Simulation summary

r²SCAN run on PtNiCuAl [Pmmm], point defect V_Cu⁰, 32-site supercell finished: average DOS within approximately ±0.4 eV of the Fermi level = 0.359 states/eV per atom
r²SCAN run on MnPd₃Al₄ [P4/mmm] finished: average DOS within approximately ±0.2 eV of the Fermi level = 0.363 states/eV per atom, spin polarization near the Fermi level = -13.53 %, highest spin moment of any atom = 3.380 Bohr magnetons
GGA-PBEsol run on ordered InTe₀.₅S₀.₅ [Pmn2₁] finished: formation energy per atom = -0.36 eV atom⁻¹
HSE run on Tl4ZrS4 [C2/m] finished: calculated maximum gap around the Fermi energy = 1.821 eV, calculated ε(lowest unoccupied) − ε(highest occupied) = 1.821 eV
r²SCAN run on scheelite-type calcium molybdate [I4₁/a], point defect Er_Ca, 1 out of 4 (remark: doubtful) finished: calculated maximum gap around the Fermi energy = 2.811 eV [experiment: undoped CaMoO4 (I41/a): band gap = 3.87 eV (powder, optical band gap)]
PET-OMat-S (machine-learned potential) run on Nb₂MoWSe₈ [Pmm2] (remark: doubtful: it includes the strain energy of another functional's geometry) finished: mixing enthalpy with respect to Pmma NbMoSe₄ and Pmma NbWSe₄ = 0.011 meV/atom
r²SCAN run on TiIrZn₂ [P2₁/m] finished: formation energy per atom = -0.51 eV atom⁻¹
HSE run on In₇As₅Sb₂ [C2/m], point defect Se_Sb, 1 out of 4 finished: average DOS within approximately ±0.4 eV of the Fermi level = 0.390 states/eV per atom
r²SCAN run on Nb₁₀CuRh [C2/m] finished: average volume per atom = 17.1 Å³/atom
r²SCAN run on Au₆Cu₅In(001) surface [P2/m], film thickness 13.3 Å finished: calculated band gap = 0.00 eV
HSE run on Sc₂Zn₂Sn [P4/mbm], point defect V_Sn⁰, 30-site supercell finished: average DOS within approximately ±0.4 eV of the Fermi level = 0.406 states/eV per atom
vdW-DF2 run on Na2CS3 [C2/c], Mg substituting for Na, 1 in 12 (remark: doubtful: it includes the strain energy of another functional's geometry) finished: substitutional energy = 0.52 eV